NbVO<sub>4</sub>F<sub>2</sub> in P2<sub>1</sub>, monoclinic by r2SCAN -> theoretical band gap E<sub>g</sub> 2.00 eV
Na<sub>2</sub>TiGeO<sub>5</sub> in P4/nmm, tetragonal by r2SCAN -> theoretical band gap E<sub>g</sub> 3.86 eV
BaUO<sub>4</sub> in P2<sub>1</sub>/c, monoclinic by HSE06 -> theoretical band gap E<sub>g</sub> 3.84 eV
BaSrCdF<sub>6</sub> in P3m1, trigonal by r2SCAN -> theoretical band gap E<sub>g</sub> 4.95 eV
Ni3Sn-type UPt<sub>3</sub> by r2SCAN -> theoretical band gap E<sub>g</sub> 0.00 eV; vs measured: band gap 0 eV (a metal, no gap)
RbAcMo<sub>2</sub>O<sub>8</sub> in I4/m, tetragonal by HSE06 -> theoretical band gap E<sub>g</sub> 5.19 eV
K<sub>2</sub>CdO<sub>2</sub> in I4/mmm, tetragonal by DD-r2SCANH with spin-orbit coupling -> theoretical band gap E<sub>g</sub> 4.62 eV
stishovite (SiO2) in P42/mnm by DD-r2SCANH -> theoretical band gap E<sub>g</sub> 9.67 eV; vs measured: optical gap 8.75 eV (single crystal, 290 K, optical absorption threshold)
NaCu<sub>3</sub>Ge<sub>2</sub>O<sub>6</sub> in C2/m, monoclinic by r2SCAN -> theoretical band gap E<sub>g</sub> 1.07 eV
BaScSn in I4/mmm, tetragonal by r2SCAN -> theoretical band gap E<sub>g</sub> 0.07 eV
α-LiGaO<sub>2</sub> in R-3m, rhombohedral by r2SCAN -> theoretical band gap E<sub>g</sub> 4.80 eV; vs measured: LiGaO2 (Pna21): band gap 5.6 eV (powder, optical band gap)
Pt6Bi2P in I4/mmm by PBE -> theoretical band gap E<sub>g</sub> 0.00 eV
Rb<sub>2</sub>PtH<sub>6</sub> in P6<sub>3</sub>mc, hexagonal by HSE06 -> theoretical band gap E<sub>g</sub> 5.42 eV
cotunnite-type SrCl<sub>2</sub> in Pnma, orthorhombic by HSE06 -> theoretical band gap E<sub>g</sub> 6.73 eV; vs measured: SrCl2 (Fm-3m): band gap 7.5 eV (Cl K and L2)
NaSmTe<sub>2</sub> in R-3m, rhombohedral by HSE06 (remark: 4f levels left out) -> theoretical band gap E<sub>g</sub> 1.73 eV
K2ZnF4 in I4/mmm by GW (G0W0@r2SCAN) -> theoretical band gap E<sub>g</sub> 8.77 eV
Rb<sub>2</sub>BaZnF<sub>6</sub> in P2<sub>1</sub>, monoclinic by r2SCAN -> theoretical band gap E<sub>g</sub> 5.71 eV
GeOF<sub>2</sub> in P2<sub>1</sub>/c, monoclinic by HSE06 -> theoretical band gap E<sub>g</sub> 5.40 eV
ZnSnF<sub>6</sub> in Pn-3, cubic by HSE06 -> theoretical band gap E<sub>g</sub> 6.29 eV
ScTaC<sub>2</sub> in R-3m, rhombohedral by r2SCAN -> theoretical band gap E<sub>g</sub> 0.00 eV
Ba<sub>2</sub>IrGa in P2<sub>1</sub>/m, monoclinic by r2SCAN -> theoretical band gap E<sub>g</sub> 0.00 eV
Cd<sub>4</sub>BeTe<sub>5</sub> in Imm2, orthorhombic by an optimally tuned hybrid with spin-orbit coupling -> theoretical band gap E<sub>g</sub> 1.92 eV
TlCu<sub>3</sub>Se<sub>2</sub> in R3m, rhombohedral by r2SCAN -> theoretical band gap E<sub>g</sub> 0.15 eV
oldhamite (CaS) by evGW0 -> theoretical band gap E<sub>g</sub> 4.75 eV; vs measured: band gap 4.41 eV